Relaxed structures from a DFT study of B on Se's site in Sb2Se3 (Pnma)

They can include metastable forms and reference structures, such as a clean host or a free molecule. Learned potentials proposed many of the starting structures, and made any amorphous part.

A periodic cell (BSb24Se35, charge +3, atomic moments summing to 1 μB), relaxed in r2SCAN+rVV10 with forces of up to 0.11 eV/Å left:
60
Lattice="0 0 -11.609 0 -11.9659 0 -12.0115 0 0" pbc="T T T"
Sb -4.196 -1.035 -11.309
Sb -4.169 -8.982 -11.207
Sb -4.1 -4.963 -11.135
Se -10.42 -8.996 -11.033
Se -10.427 -5.051 -10.971
Se -10.395 -1.05 -11.002
Se -6.741 -5.043 -10.394
Se -6.611 -8.952 -10.179
Se -6.618 -1.01 -10.222
Sb -11.623 -3.004 -9.65
Sb -11.539 -11.006 -9.638
Sb -11.64 -7.038 -9.623
Se -3.451 -10.982 -9.427
Se -3.566 -6.919 -9.367
Se -3.581 -3.038 -9.411
Se -9.382 -10.972 -8.023
Sb -5.646 -10.935 -8.008
Se -9.473 -7.004 -8.025
Se -9.47 -3.018 -8.038
Sb -5.773 -3.054 -7.653
Sb -5.736 -6.923 -7.614
Se -0.612 -9.031 -7.253
Se -0.616 -4.98 -7.281
Se -0.598 -0.95 -7.259
Se -4.475 -1.002 -6.558
Se -4.503 -9.001 -6.512
Se -4.409 -4.939 -6.43
Sb -10.237 -8.957 -6.256
Sb -10.213 -1.058 -6.291
Sb -10.27 -5.021 -6.192
Sb -2.129 -10.932 -5.376
Sb -1.7 -6.949 -5.417
Sb -1.694 -2.948 -5.39
Se -7.449 -2.948 -5.212
Se -7.373 -6.989 -5.136
Se -11.362 -6.996 -4.316
Se -11.345 -2.992 -4.307
Sb -6.2 -0.86 -4.182
Se -11.104 -10.991 -4.053
Sb -6.225 -4.94 -3.843
Sb -6.101 -8.934 -3.681
Se -2.543 -8.975 -3.566
Se -2.479 -4.978 -3.586
Se -2.493 -0.965 -3.547
B -9.364 -11.009 -3.15
Se -8.642 -9.227 -2.721
Se -8.586 -0.736 -2.563
Se -8.505 -4.986 -2.349
Sb -0.339 -4.971 -2.019
Sb -0.296 -0.974 -1.981
Sb -0.347 -8.943 -1.919
Se -5.417 -7.129 -1.755
Se -5.376 -2.88 -1.648
Se -5.26 -10.951 -1.509
Se -1.479 -10.949 -0.582
Se -1.545 -6.931 -0.612
Se -1.498 -2.988 -0.618
Sb -7.751 -6.872 -0.494
Sb -7.671 -3.122 -0.485
Sb -7.565 -11.011 -0.301

A periodic cell (BSb24Se35, charge -2, atomic moments summing to 0.5 μB), relaxed in r2SCAN+rVV10:
60
Lattice="0 0 -11.609 0 -11.9659 0 -12.0115 0 0" pbc="T T T"
Sb -4.341 -4.957 -11.341
Sb -4.238 -9.044 -11.105
Sb -4.228 -0.894 -11.107
Se -10.506 -9.011 -10.959
Se -10.514 -5.029 -10.964
Se -10.513 -1.042 -10.953
Se -6.662 -1.017 -10.162
Se -6.665 -8.957 -10.145
Se -6.654 -4.971 -10.133
Sb -11.736 -11.008 -9.62
Sb -11.715 -7.015 -9.603
Sb -11.714 -3.037 -9.595
Se -3.484 -10.965 -9.388
Se -3.444 -6.962 -9.401
Se -3.44 -2.981 -9.405
Se -9.504 -10.988 -8.059
Se -9.52 -7.003 -8.08
Se -9.516 -3.015 -8.077
Sb -5.569 -6.945 -7.832
Sb -5.56 -2.947 -7.818
Se -0.611 -8.985 -7.277
Se -0.64 -4.993 -7.294
Se -0.602 -1.003 -7.281
Sb -6.084 -10.949 -7.115
Se -4.451 -8.921 -6.443
Se -4.454 -4.945 -6.43
Se -4.412 -0.981 -6.441
Sb -10.216 -8.998 -6.249
Sb -10.241 -5.027 -6.241
Sb -10.21 -1.044 -6.247
Sb -1.719 -10.959 -5.332
Se -7.614 -7.024 -5.262
Sb -1.75 -6.978 -5.346
Se -7.6 -2.996 -5.268
Sb -1.739 -2.979 -5.35
B -7.042 -10.984 -5.082
Se -11.325 -10.979 -4.304
Se -11.353 -6.983 -4.341
Se -11.345 -3.008 -4.338
Sb -6.517 -0.88 -3.954
Sb -6.513 -9.127 -3.936
Sb -6.494 -5.015 -3.829
Se -2.459 -8.975 -3.538
Se -2.488 -4.979 -3.549
Se -2.462 -0.989 -3.537
Se -8.6 -9.03 -2.258
Se -8.631 -4.988 -2.278
Se -8.605 -0.95 -2.269
Sb -0.256 -8.937 -1.979
Sb -0.306 -4.957 -1.956
Sb -0.262 -0.975 -1.987
Se -5.394 -3.033 -1.554
Se -5.37 -10.956 -1.472
Se -5.399 -6.932 -1.525
Se -1.455 -10.931 -0.655
Se -1.525 -6.953 -0.659
Se -1.517 -2.952 -0.653
Sb -7.742 -2.962 -0.463
Sb -7.734 -10.991 -0.414
Sb -7.742 -7.044 -0.443

A periodic cell (BSb24Se35, atomic moments summing to 0.5 μB), relaxed in r2SCAN+rVV10 with forces of up to 0.21 eV/Å left:
60
Lattice="0 0 -11.609 0 -11.9659 0 -12.0115 0 0" pbc="T T T"
Sb -4.313 -4.954 -11.298
Sb -4.313 -8.986 -11.197
Sb -4.315 -0.925 -11.186
Se -10.519 -5.04 -10.876
Se -10.494 -0.969 -10.851
Se -10.473 -9.111 -10.777
Se -6.665 -4.975 -10.15
Se -6.663 -8.975 -10.087
Se -6.667 -0.982 -10.083
Sb -0.101 -11.018 -10.034
Sb -11.741 -7.045 -9.553
Sb -11.743 -3.009 -9.58
Se -3.415 -10.956 -9.382
Se -3.455 -6.952 -9.408
Se -3.461 -2.995 -9.415
Se -9.542 -7.025 -7.984
Se -9.536 -2.969 -8.02
Sb -5.616 -6.91 -7.922
Sb -5.624 -2.998 -7.914
Sb -5.622 -10.941 -7.721
Se -0.662 -4.981 -7.244
Se -8.766 -10.975 -7.052
Se -0.545 -9.012 -7.137
Se -0.541 -0.951 -7.145
Se -4.428 -8.888 -6.455
Se -4.434 -1.026 -6.452
Se -4.486 -4.947 -6.445
Sb -10.237 -4.983 -6.333
Sb -10.241 -1.144 -5.968
Sb -10.246 -8.837 -5.931
B -7.327 -11.012 -5.624
Sb -1.716 -10.952 -5.34
Se -7.573 -7 -5.261
Sb -1.779 -6.96 -5.299
Se -7.587 -3.053 -5.256
Sb -1.78 -2.966 -5.281
Sb -6.466 -9.214 -4.332
Sb -6.507 -0.819 -4.318
Se -11.388 -10.978 -4.151
Se -11.421 -6.897 -4.173
Se -11.431 -3.057 -4.143
Sb -6.353 -5.014 -3.864
Se -2.491 -8.963 -3.485
Se -2.551 -4.981 -3.482
Se -2.502 -0.989 -3.484
Se -8.571 -9.04 -2.376
Se -8.587 -0.939 -2.381
Se -8.557 -4.995 -2.294
Sb -0.255 -1.078 -2.058
Sb -0.265 -8.866 -2.043
Sb -0.393 -4.968 -1.849
Se -5.359 -6.994 -1.553
Se -5.359 -2.97 -1.554
Se -5.348 -10.955 -1.502
Se -1.528 -10.935 -0.714
Sb -7.783 -10.978 -0.615
Sb -7.744 -7.055 -0.57
Se -1.547 -6.985 -0.553
Sb -7.745 -2.947 -0.576
Se -1.54 -2.944 -0.553

A periodic cell (BSb24Se35, charge +2, atomic moments summing to 0.6 μB), relaxed in r2SCAN+rVV10 with forces of up to 0.21 eV/Å left:
60
Lattice="0 0 -11.609 0 -11.9659 0 -12.0115 0 0" pbc="T T T"
Sb -4.322 -5.133 -11.195
Sb -4.26 -1.175 -11.155
Sb -4.236 -8.897 -11.065
Se -10.467 -0.884 -11.054
Se -10.5 -8.883 -11.01
Se -10.503 -4.892 -11.01
Se -6.758 -4.983 -10.185
Se -6.7 -1.084 -10.168
Se -6.678 -9.052 -10.125
Sb -11.703 -6.862 -9.653
Sb -11.634 -10.865 -9.646
Sb -11.64 -2.909 -9.608
Se -3.52 -3.052 -9.358
Se -3.529 -11.051 -9.337
Se -3.597 -7.025 -9.297
Sb -5.797 -10.933 -8.066
Se -9.55 -6.874 -8.073
Se -9.491 -2.853 -8.055
Se -9.481 -10.856 -8.041
Sb -5.758 -3.091 -7.883
Sb -5.896 -7.047 -7.583
Se -0.634 -4.839 -7.354
Se -0.691 -8.835 -7.338
Se -0.616 -0.864 -7.29
Se -4.541 -0.991 -6.577
Se -4.669 -9.085 -6.461
Se -4.522 -5.051 -6.5
Sb -10.335 -8.833 -6.264
Sb -10.275 -4.884 -6.259
Sb -10.264 -0.892 -6.22
Sb -1.76 -10.76 -5.414
Sb -1.792 -6.798 -5.365
Sb -1.745 -2.814 -5.393
Se -7.579 -7.179 -5.205
Se -7.497 -3.097 -5.114
Se -11.406 -6.83 -4.353
Se -11.427 -10.823 -4.31
Se -11.388 -2.873 -4.334
Sb -5.462 -1.65 -4.174
Sb -6.4 -5.212 -3.927
Sb -6.428 -9.465 -3.693
Se -2.573 -8.811 -3.598
Se -2.562 -4.827 -3.581
Se -2.518 -0.818 -3.59
B -6.652 -11.938 -3.114
Se -8.359 -0.762 -2.481
Se -8.614 -9.038 -2.263
Se -8.568 -5.099 -2.312
Sb -0.409 -8.826 -2.013
Sb -0.411 -4.824 -2.005
Sb -0.355 -0.826 -1.913
Se -5.557 -11.131 -1.585
Se -5.373 -7.076 -1.462
Se -5.318 -3.12 -1.531
Se -1.591 -10.8 -0.637
Se -1.585 -6.813 -0.639
Se -1.574 -2.813 -0.621
Sb -7.818 -7.036 -0.532
Sb -7.704 -3.095 -0.541
Sb -7.98 -11.031 -0.327

A periodic cell (BSb24Se35, charge +5), relaxed in r2SCAN+rVV10:
60
Lattice="0 0 -11.609 0 -11.9659 0 -12.0115 0 0" pbc="T T T"
Se -10.472 -9.033 -11.189
Sb -4.3 -9.018 -11.196
Sb -4.328 -1.028 -11.204
Se -10.491 -0.94 -11.199
Sb -4.115 -5.017 -11.063
Se -10.427 -4.957 -11.047
Sb -8.316 -11.073 -10.852
Se -6.726 -5.059 -10.473
Se -6.705 -8.932 -10.114
Se -6.712 -1.153 -10.071
Sb -11.717 -10.948 -9.725
Sb -11.579 -6.973 -9.64
Sb -11.6 -2.99 -9.616
Se -3.495 -11.011 -9.428
Se -3.546 -7.021 -9.396
Se -3.574 -3.024 -9.395
Se -9.367 -10.954 -8.336
Se -9.392 -6.981 -8.134
Se -9.399 -2.908 -8.134
Sb -5.628 -10.995 -7.905
Sb -5.752 -6.995 -7.645
Sb -5.773 -3.024 -7.616
Se -0.576 -8.973 -7.462
Se -0.531 -4.942 -7.524
Se -0.581 -0.905 -7.44
Se -4.486 -9.009 -6.529
Se -4.422 -5.004 -6.455
Se -4.521 -1.002 -6.501
Sb -10.178 -4.947 -6.403
Sb -10.29 -8.83 -6.274
Sb -10.28 -1.053 -6.283
Sb -1.741 -10.901 -5.468
Sb -1.695 -2.934 -5.478
Sb -1.694 -6.911 -5.44
Se -7.467 -7.088 -5.179
Se -7.468 -3.021 -5.155
Se -11.257 -6.96 -4.491
Se -11.268 -2.93 -4.5
Se -11.421 -10.916 -4.354
Sb -6.303 -5.056 -3.936
Se -2.536 -8.867 -3.685
Se -2.34 -4.926 -3.685
Se -2.544 -0.995 -3.705
Sb -6.138 -8.867 -3.631
Sb -6.155 -1.23 -3.593
Se -8.463 -9.349 -2.447
Se -8.56 -5.069 -2.402
Se -8.479 -0.722 -2.444
Sb -0.385 -8.906 -2.078
Sb -0.393 -0.895 -2.128
Sb -0.277 -4.905 -1.885
Se -5.378 -7.107 -1.751
Se -5.389 -2.991 -1.725
B -7.632 -11.021 -1.637
Se -5.629 -11.019 -1.514
Se -1.605 -10.881 -0.76
Se -1.533 -6.871 -0.657
Se -1.523 -2.909 -0.681
Sb -7.777 -7.029 -0.596
Sb -7.803 -3.177 -0.593

A periodic cell (BSb24Se35, charge +4, atomic moments summing to 0.6 μB), relaxed in r2SCAN+rVV10 with forces of up to 0.23 eV/Å left:
60
Lattice="0 0 -11.609 0 -11.9659 0 -12.0115 0 0" pbc="T T T"
Sb -4.252 -9.019 -11.294
Sb -4.287 -1.035 -11.29
Se -10.46 -9.031 -11.129
Se -10.427 -4.965 -11.061
Sb -4.135 -5.013 -11.08
Se -10.485 -0.93 -11.141
Sb -8.243 -11.047 -10.938
Se -6.732 -5.055 -10.476
Se -6.656 -8.931 -10.189
Se -6.669 -1.141 -10.141
Sb -11.694 -10.946 -9.656
Sb -11.573 -6.951 -9.64
Sb -11.585 -3.005 -9.626
Se -3.487 -11.015 -9.493
Se -3.549 -7.03 -9.421
Se -3.562 -3.021 -9.405
Se -9.492 -10.938 -8.109
Se -9.429 -6.983 -8.084
Se -9.432 -2.918 -8.089
Sb -5.621 -10.989 -7.98
Sb -5.744 -7.001 -7.693
Sb -5.768 -3.019 -7.673
Se -0.557 -4.944 -7.483
Se -0.625 -8.928 -7.398
Se -0.617 -0.945 -7.379
Se -4.486 -9.018 -6.571
Se -4.432 -5.005 -6.494
Se -4.538 -0.986 -6.542
Sb -10.303 -8.896 -6.26
Sb -10.232 -4.949 -6.322
Sb -10.286 -0.995 -6.258
Sb -1.755 -10.9 -5.47
Sb -1.737 -6.892 -5.406
Sb -1.733 -2.951 -5.425
Se -7.457 -7.105 -5.189
Se -7.462 -3.012 -5.175
Se -11.343 -6.93 -4.425
Se -11.342 -2.956 -4.426
Se -11.438 -10.923 -4.35
Sb -6.298 -5.057 -3.977
Sb -6.074 -8.86 -3.668
Se -2.544 -8.881 -3.663
Se -2.547 -0.981 -3.676
Se -2.478 -4.929 -3.615
Sb -6.084 -1.254 -3.644
Se -8.381 -9.36 -2.472
Se -8.389 -0.725 -2.478
Se -8.551 -5.061 -2.435
Sb -0.387 -8.894 -2.06
Sb -0.389 -0.912 -2.096
Sb -0.341 -4.904 -1.961
Se -5.364 -7.085 -1.754
Se -5.366 -3.019 -1.73
B -7.565 -11.03 -1.555
Se -5.528 -11.025 -1.573
Se -1.593 -10.882 -0.747
Se -1.522 -2.901 -0.659
Sb -7.778 -7.035 -0.631
Se -1.539 -6.885 -0.649
Sb -7.786 -3.153 -0.627

A periodic cell (BSb24Se35, charge +4, atomic moments summing to 0.6 μB), relaxed in r2SCAN+rVV10 with forces of up to 0.21 eV/Å left:
60
Lattice="0 0 -11.609 0 -11.9659 0 -12.0115 0 0" pbc="T T T"
Sb -4.346 -8.943 -11.104
Sb -4.314 -4.995 -11.066
Sb -4.31 -0.942 -11.061
Se -10.617 -5.016 -10.934
Se -10.61 -1.039 -10.944
Se -10.538 -9.04 -10.811
Se -6.704 -8.952 -10.022
Se -6.689 -4.952 -10.034
Se -6.669 -1.011 -10.009
Sb -11.845 -3.015 -9.732
Sb -11.834 -11.036 -9.47
Sb -11.844 -6.989 -9.492
Se -3.503 -10.94 -9.3
Se -3.51 -6.966 -9.289
Se -3.463 -2.985 -9.302
Se -9.517 -11.153 -8.151
Se -9.512 -6.9 -8.175
Se -9.719 -3.029 -7.973
Sb -5.624 -2.949 -7.769
Sb -5.679 -10.917 -7.692
Sb -5.678 -6.96 -7.668
Se -0.779 -5.016 -7.253
Se -0.661 -9.021 -7.242
Se -0.796 -1.042 -7.216
Sb -9.262 -9.039 -6.55
Se -4.511 -8.936 -6.297
Se -4.536 -4.963 -6.299
Se -4.51 -0.929 -6.338
Sb -10.346 -5.059 -6.186
Sb -10.363 -1.09 -6.148
B -11.406 -9.011 -5.669
Sb -1.947 -11.232 -5.603
Sb -1.947 -6.775 -5.635
Se -7.616 -10.969 -5.134
Se -7.638 -7.028 -5.117
Se -7.606 -3.001 -5.118
Sb -1.887 -3.036 -5.138
Se -11.587 -10.71 -4.5
Se -11.581 -7.307 -4.533
Se -11.421 -3.048 -4.285
Sb -6.42 -8.991 -3.763
Sb -6.503 -4.945 -3.662
Sb -6.504 -1.071 -3.638
Se -2.513 -5.096 -3.507
Se -2.524 -0.982 -3.511
Se -8.599 -8.976 -2.175
Se -8.673 -4.984 -2.149
Se -8.673 -0.978 -2.147
Sb -0.311 -5.05 -1.885
Sb -0.314 -0.958 -1.91
Sb -12.001 -8.976 -1.484
Se -5.475 -2.986 -1.533
Se -5.426 -10.973 -1.424
Se -5.429 -6.948 -1.437
Se -1.604 -10.879 -0.698
Se -1.559 -2.999 -0.699
Se -1.582 -7.062 -0.61
Sb -7.794 -10.95 -0.365
Sb -7.795 -6.977 -0.367
Sb -7.817 -2.989 -0.349

A periodic cell (BSb24Se35, charge -2, atomic moments summing to 0.5 μB), relaxed in r2SCAN+rVV10 with forces of up to 0.16 eV/Å left:
60
Lattice="0 0 -11.609 0 -11.9659 0 -12.0115 0 0" pbc="T T T"
Sb -4.285 -8.994 -11.315
Sb -4.312 -4.976 -11.266
Sb -4.304 -1.006 -11.29
Se -10.504 -9.094 -10.977
Se -10.444 -4.931 -10.981
Se -10.512 -1.026 -11.027
Se -6.654 -9.019 -10.231
Se -6.723 -5.039 -10.23
Se -6.683 -1.04 -10.212
Sb -11.736 -11.078 -9.541
Se -3.48 -10.99 -9.496
Se -3.494 -7.01 -9.481
Sb -11.704 -2.95 -9.525
Sb -11.742 -7.088 -9.359
Se -3.539 -3.025 -9.448
Se -9.571 -11.008 -8.081
Se -9.432 -7.033 -8.15
Se -9.457 -2.981 -8.092
Sb -5.632 -10.994 -7.875
Sb -5.653 -7.01 -7.873
Sb -5.694 -2.993 -7.87
Se -0.662 -8.986 -7.519
Se -0.59 -5.053 -7.478
Se -0.657 -1.011 -7.413
Se -4.442 -8.983 -6.526
Se -4.5 -4.995 -6.539
Se -4.462 -1.02 -6.538
Sb -10.238 -5.079 -6.423
Sb -10.401 -1.114 -6.186
Sb -10.483 -9.149 -6.124
Se -7.532 -11.055 -5.324
Se -7.537 -7.071 -5.275
Se -7.533 -3.079 -5.255
Sb -1.843 -2.981 -5.3
Sb -1.946 -7.005 -5.057
Se -11.434 -6.979 -4.455
Se -11.376 -3.084 -4.48
Sb -11.974 -10.981 -4.346
Sb -6.308 -9.076 -4.019
Sb -6.338 -5.076 -3.904
Sb -6.356 -1.081 -3.913
Se -2.477 -1.037 -3.665
Se -2.514 -4.923 -3.506
Se -2.623 -8.887 -3.325
B -0.938 -9.752 -2.571
Se -8.514 -9.074 -2.394
Se -8.549 -5.051 -2.363
Se -8.561 -1.047 -2.369
Sb -0.324 -1.065 -2.048
Sb -11.489 -8.128 -1.722
Se -5.395 -11.024 -1.597
Se -5.409 -7.031 -1.609
Se -5.409 -3.026 -1.62
Sb -0.135 -4.814 -1.507
Se -1.502 -10.932 -0.987
Se -1.511 -6.809 -0.596
Sb -7.806 -11.06 -0.548
Sb -7.802 -7.053 -0.545
Sb -7.815 -3.084 -0.534
Se -1.638 -2.936 -0.491

A periodic cell (BSb48Se71, charge -2, atomic moments summing to 0.6 μB), relaxed in r2SCAN+rVV10:
120
Lattice="0 11.9659 11.609 0 11.9659 -11.609 -12.0115 0 11.609" pbc="T T T"
Se -0.591 10.905 -7.277
Se -0.646 14.963 -7.135
Sb -1.738 8.955 -5.305
Sb -1.803 13.052 -5.33
Sb -6.375 10.961 -3.83
Se -2.516 6.94 -3.524
Se -2.486 10.934 -3.51
Se -2.542 14.958 -3.537
Sb -0.053 11.425 -2.649
Se -8.509 10.96 -2.205
Sb -0.366 2.937 -1.975
Sb -0.358 18.995 -1.979
Sb -0.383 15.005 -1.927
Sb -0.389 6.917 -1.837
Se -5.326 12.972 -1.45
Se -5.346 16.93 -1.485
Se -5.329 8.998 -1.427
Se -1.479 12.97 -0.723
Se -1.538 4.862 -0.573
Se -1.551 16.977 -0.624
Se -1.535 20.978 -0.586
Se -1.552 8.789 -0.515
Sb -7.716 8.967 -0.358
Sb -7.737 12.956 -0.425
Sb -4.165 7.079 0.448
Sb -4.227 11.022 0.429
Sb -4.225 14.98 0.449
Sb -4.252 18.971 0.449
Se -10.398 11.029 0.737
Se -6.612 6.984 1.502
Se -6.601 10.989 1.52
Se -6.612 14.975 1.518
Sb -11.566 12.965 2.147
Se -3.456 4.975 2.278
Se -3.485 8.986 2.281
Se -3.45 12.988 2.268
Se -3.472 16.985 2.272
Se -3.502 20.946 2.27
Se -9.367 8.92 3.551
Se -9.408 16.924 3.651
Sb -5.647 4.998 3.792
Sb -5.67 8.987 3.833
Se -9.52 13.01 3.819
Sb -5.628 12.995 3.829
Sb -5.646 16.968 3.836
Sb -5.685 20.953 3.852
Se -0.671 10.94 4.273
Se -0.645 14.928 4.305
Se -0.582 18.935 4.294
Se -0.642 6.953 4.352
Se -4.503 2.997 5.179
Sb -10.162 7.003 5.226
Se -4.483 6.983 5.183
Se -4.471 10.976 5.182
Se -4.455 14.986 5.189
Se -4.468 18.972 5.191
Se -4.481 22.917 5.19
Sb -10.203 18.886 5.268
Sb -10.412 11.159 5.757
Sb -10.542 14.553 5.969
Sb -1.727 12.945 6.185
Sb -1.759 5.046 6.259
Sb -1.729 8.978 6.28
Sb -1.708 16.926 6.281
Se -7.565 0.975 6.433
Se -7.553 4.966 6.448
Se -7.538 8.947 6.46
Se -7.51 12.961 6.455
Se -7.532 16.969 6.477
Se -7.55 20.936 6.453
B -11.659 12.743 7.022
Se -11.342 4.932 7.29
Se -11.38 8.945 7.384
Se -11.429 16.992 7.383
Sb -6.36 2.976 7.765
Sb -6.344 6.965 7.792
Sb -6.357 10.957 7.808
Sb -6.328 18.935 7.794
Sb -6.352 14.971 7.864
Se -2.513 14.927 8.041
Se -2.564 7.027 8.095
Se -2.54 10.998 8.059
Se -8.517 2.966 9.368
Se -8.516 6.96 9.367
Se -8.527 10.965 9.361
Se -8.538 14.961 9.375
Se -8.49 18.975 9.397
Sb -0.39 10.96 9.622
Se -5.369 8.972 10.126
Se -5.379 12.964 10.114
Se -5.364 16.95 10.114
Se -1.545 12.95 11.019
Sb -7.728 4.96 11.176
Sb -7.752 8.937 11.181
Sb -7.752 12.967 11.184
Sb -7.735 16.998 11.2
Sb -4.252 10.98 12.073
Sb -4.241 14.997 12.066
Se -10.455 6.931 12.211
Se -10.481 10.916 12.187
Se -10.47 14.938 12.211
Se -10.498 18.907 12.191
Se -10.399 2.951 12.315
Se -6.646 6.97 13.087
Se -6.646 10.97 13.107
Se -6.636 14.952 13.117
Sb -11.779 8.938 13.379
Sb -11.655 12.912 13.512
Sb -11.63 16.969 13.588
Sb -11.502 4.951 13.722
Sb -11.542 20.986 13.742
Se -3.47 12.959 13.877
Se -9.514 8.91 15.102
Se -9.507 12.929 15.127
Se -9.464 16.91 15.148
Sb -5.65 12.962 15.416
Sb -10.263 10.889 16.84
Sb -10.311 14.929 17.037
Se -11.374 12.931 18.862
Se -11.393 8.998 18.958

A periodic cell (BSb24Se35, charge -3), relaxed in r2SCAN+rVV10 with forces of up to 0.10 eV/Å left:
60
Lattice="0 0 -11.609 0 -11.9659 0 -12.0115 0 0" pbc="T T T"
Sb -4.279 -8.993 -11.334
Sb -4.274 -4.962 -11.29
Sb -4.298 -1.008 -11.307
Se -10.461 -9.12 -10.962
Se -10.379 -4.915 -11.025
Se -10.459 -1.008 -11.027
Se -6.649 -9.007 -10.239
Se -6.7 -5.037 -10.248
Se -6.677 -1.033 -10.215
Sb -11.657 -11.099 -9.499
Se -3.49 -10.986 -9.502
Se -3.493 -7.005 -9.493
Se -3.549 -3.032 -9.456
Sb -11.592 -2.913 -9.47
Sb -11.647 -7.097 -9.36
Se -9.34 -6.984 -8.175
Se -9.374 -3.003 -8.079
Se -9.531 -11.039 -7.983
Sb -5.649 -10.987 -7.895
Sb -5.653 -7.009 -7.889
Sb -5.727 -2.989 -7.894
Se -0.557 -8.935 -7.544
Se -0.559 -5.062 -7.461
Se -0.621 -1.058 -7.427
Se -4.507 -4.982 -6.561
Se -4.487 -1.022 -6.569
Se -4.439 -8.977 -6.547
Sb -10.162 -5.031 -6.504
Sb -10.456 -9.212 -6.012
Sb -10.52 -0.918 -5.919
Se -7.511 -11.038 -5.309
Se -7.515 -7.06 -5.266
Sb -1.883 -3.075 -5.283
Se -7.539 -3.083 -5.248
Sb -1.913 -7.062 -5.086
Sb -0.439 -10.89 -4.654
Se -11.433 -6.981 -4.416
Se -11.436 -3.079 -4.427
Sb -6.276 -9.06 -4.005
Sb -6.293 -5.063 -3.93
Sb -6.376 -1.087 -3.896
Se -2.723 -1.221 -3.594
Se -2.546 -5.011 -3.541
Se -2.638 -8.87 -3.274
B -0.95 -9.769 -2.562
Se -8.487 -9.061 -2.409
Se -8.513 -5.043 -2.378
Se -8.579 -1.043 -2.364
Sb -0.515 -1.053 -2.185
Sb -11.487 -8.153 -1.755
Se -5.393 -11.028 -1.593
Se -5.404 -7.032 -1.613
Se -5.422 -3.007 -1.614
Sb -0.065 -4.819 -1.466
Se -1.526 -10.925 -0.971
Sb -7.809 -7.036 -0.551
Se -1.47 -6.812 -0.578
Sb -7.817 -11.054 -0.547
Sb -7.833 -3.1 -0.513
Se -1.586 -2.936 -0.472

A periodic cell (BSb24Se35, charge -1), relaxed in r2SCAN+rVV10 with forces of up to 0.15 eV/Å left:
60
Lattice="0 0 -11.609 0 -11.9659 0 -12.0115 0 0" pbc="T T T"
Sb -4.305 -8.996 -11.312
Sb -4.314 -4.981 -11.269
Sb -4.326 -1.011 -11.256
Se -10.553 -9.063 -10.968
Se -10.519 -1.057 -11.027
Se -10.469 -4.988 -10.939
Se -6.673 -9.019 -10.23
Se -6.736 -5.047 -10.232
Se -6.708 -1.045 -10.196
Sb -11.797 -11.071 -9.609
Se -3.491 -10.996 -9.479
Sb -11.821 -7.07 -9.45
Se -3.511 -7.016 -9.471
Sb -11.742 -3 -9.517
Se -3.566 -3.034 -9.433
Se -9.571 -11.012 -8.191
Se -9.537 -7.157 -8.111
Se -9.459 -3.045 -8.126
Sb -5.644 -10.993 -7.867
Sb -5.656 -7.008 -7.844
Sb -5.705 -2.999 -7.835
Se -0.758 -9.043 -7.574
Se -0.626 -5.045 -7.423
Se -0.593 -1.03 -7.404
Se -4.461 -8.983 -6.495
Se -4.49 -4.993 -6.514
Se -4.468 -1.018 -6.519
Sb -10.509 -9.133 -6.361
Sb -10.283 -5.104 -6.332
Sb -10.256 -1.151 -6.31
Sb -1.673 -2.913 -5.439
Se -7.584 -11.062 -5.318
Se -7.575 -7.068 -5.268
Se -7.566 -3.078 -5.248
Sb -1.949 -6.995 -5.004
Se -11.424 -7.02 -4.478
Se -11.261 -3.072 -4.512
Sb -11.904 -11.062 -4.162
Sb -6.345 -9.072 -4.028
Sb -6.362 -5.075 -3.887
Sb -6.397 -1.069 -3.924
Se -2.057 -0.669 -3.934
Se -2.449 -4.845 -3.516
Se -2.605 -8.887 -3.252
B -0.926 -9.756 -2.511
Se -8.554 -9.081 -2.394
Se -8.576 -5.052 -2.356
Se -8.575 -1.05 -2.361
Sb -0.157 -1.049 -1.879
Sb -11.499 -8.112 -1.708
Se -5.407 -11.02 -1.588
Se -5.42 -7.032 -1.61
Sb -0.215 -4.806 -1.551
Se -5.418 -3.04 -1.605
Se -1.491 -10.948 -0.923
Se -1.527 -6.807 -0.558
Sb -7.802 -11.054 -0.536
Sb -7.813 -7.051 -0.545
Sb -7.819 -3.082 -0.528
Se -1.685 -2.939 -0.474
